DFT results

We ran r2SCAN on the point defect Lu_Yb in C14 Os2Yb (1/12 substitution) and found that its cell length a is 5.268 Å, its mean dopant-site bond length (CN = 16) is 3.126 Å and its relative change in mean atomic volume is -0.057 %.
When NbCs2Br2I4 (C2/m) is calculated with r2SCAN, the cell length a is 13.74 Å, the unit-cell edge length b is 8.131 Å, the lattice constant c is 6.775 Å, the theoretical density is 4.535 g/cm3, the mean nearest-neighbor separation is 2.947 Å and the ∠(a, c) of the conventional cell is 97.00 °.
In the lab, K3N (P63/mcm) shows a = 7.798, c = 7.592 Å (diffraction). We ran r2SCAN on K3N (P63/mcm) and found that its cell length a is 7.747 Å and its lattice constant c is 7.212 Å.
When the point defect Mg_Zn (site 6 of 6) in InZn3CuS5 (P1) (1/12 substitution) is calculated with r2SCAN, the cell length a is 6.333 Å, the unit-cell edge length b is 6.679 Å, the lattice constant c is 10.20 Å, the mean dopant-site bond length (CN = 4) is 2.431 Å and the relative change in mean atomic volume is 0.775 %.